{"formula": "NiCuZnAl(110)", "sg": "F-43m", "case": "8.2 Å film", "xc": "PBEsol", "electronic density of states near the Fermi level (within about 0.2 eV) [states/eV per atom]": 0.400}
{"formula": "Mg3Ni2Ga", "sg": "Fd-3m", "case": "Zn-on-Ga substitution, 1 in 4", "xc": "PBEsol", "electronic density of states near the Fermi level (within about 0.4 eV) [states/eV per atom]": 0.482}
{"formula": "Mo3WSeS7", "sg": "Cm", "xc": "r2SCAN+D3(BJ)-ATM", "calculated bandgap energy [eV]": 0.98}
{"formula": "Ti2Pt2Pd(100)", "sg": "P4/mbm", "case": "3.6 Å film", "xc": "HISS+SOC", "electronic density of states near the Fermi level (within about 0.2 eV) [states/eV per atom]": 0.581}
{"formula": "BaSrLa2Al4O12", "sg": "I4/mmm", "xc": "SevenNet-l3i5 (machine-learned potential)", "transverse acoustic velocity vT in polycrystalline form [km s⁻¹]": 3.558, "θD from elastic constants [K]": 524.8}
{"formula": "CoAl5", "sg": "I4/mcm", "xc": "r2SCAN", "electronic density of states near the Fermi level (within about 0.4 eV) [states/eV per atom]": 0.285}
{"formula": "CsRbY2Se4(11-20)", "sg": "P-6m2", "case": "4.2 Å film", "xc": "mBEEF", "valence band maximum below the vacuum level [eV]": 5.40}
{"formula": "V2TaNbO8", "sg": "Immm", "xc": "HSE06", "total magnetic moment per atom [μB per atom]": 0.33}
{"formula": "SiSTe", "sg": "P-1", "case": "Al-on-Si substitution, 1 in 12", "xc": "PET-OMat-S (machine-learned potential)", "remark": "doubtful: it includes the strain energy of another functional's geometry", "substitutional energy [eV]": -0.35}
{"formula": "Pd4Si", "sg": "Fdd2", "case": "Ge-on-Si substitution, 12.5% Ge", "xc": "HSE12s", "remark": "doubtful: the cells may differ in a second way, such as a distortion that only some of them made, so their differences needn't come from the stated change", "electronic density of states near the Fermi level (within about 0.4 eV) [states/eV per atom]": 0.312}
{"formula": "SnSi8C", "sg": "Cm", "xc": "PBEsol", "electronic density of states near the Fermi level (within about 0.4 eV) [states/eV per atom]": 0.146}
{"formula": "ordered Cd0.6Hg0.4Te(100)", "sg": "Imm2", "case": "6.9 Å film", "xc": "PBEsol+D3", "E_vac − E_CBM [eV]": 3.80}
{"formula": "Hf2Ru", "sg": "P4/mmm", "case": "(110) surface, 4.5 Å film", "xc": "r2SCAN", "surface energy γ [J/m2]": 1.94}
{"formula": "SrAl2H2", "sg": "P-3m1", "xc": "HSE06", "electronic density of states near the Fermi level (within about 0.2 eV) [states/eV per atom]": 0.029}
{"formula": "Ge2SnClF7", "sg": "Cm", "xc": "rev-vdW-DF2", "mean atomic volume [Å³/atom]": 18.0}
{"formula": "cadmium monoxide", "sg": "I4/mcm", "xc": "N12-SX", "calculated bandgap energy [eV]": 0.98, "experimental value": "CdO (Fm-3m): band gap = 0.8 eV"}
{"formula": "Co3Zn(110)", "sg": "P4/mmm", "case": "3.6 Å film", "xc": "PBEsol+DMFT", "calculated bandgap energy [eV]": 0.00}
{"formula": "TaRuRhGa(100)", "sg": "I-4m2", "case": "10.3 Å film", "xc": "PBEsol", "surface energy γ [J/m2]": 2.65}
{"formula": "PbBi2S4", "sg": "R-3m", "xc": "r2SCAN+rVV10", "a [Å]": 4.061, "unit-cell parameter c [Å]": 38.44, "D_calc [g/cm^3]": 6.837, "mean nearest-neighbor separation [Å]": 2.821, "average spacing between adjacent layers [Å]": 12.81, "experimental value": "PbBi2S4 (galenobismutite, Pnma): density = 7.19 g/cm³ (X-ray density, X-ray cell)"}
{"formula": "Mo2Ru3Ni3", "sg": "P-6m2", "case": "Pt-on-Ru substitution, 1 in 9", "xc": "r2SCAN+rVV10+SOC", "electronic density of states near the Fermi level (within about 0.4 eV) [states/eV per atom]": 0.787}
{"formula": "HgSnBi2", "sg": "Fm-3m", "case": "Al substituting for Sn, 1 in 8", "xc": "r2SCAN", "remark": "doubtful", "substitutional energy [eV]": -0.36}
{"formula": "indium zinc sulfide", "sg": "P-42m", "xc": "PBEsol", "ε(0)": 10.2}
{"formula": "Re6Cl17F", "sg": "Cm", "xc": "DSH", "calculated largest energy gap near the Fermi level [eV]": 2.193, "calculated gap between the highest occupied and lowest unoccupied levels [eV]": 2.193}
{"formula": "ZrSnS3Se", "sg": "C2/m", "case": "In-on-Sn substitution (next to 4 S and 2 Se), 1 in 4", "xc": "PBEsol", "substitutional energy [eV]": 0.38}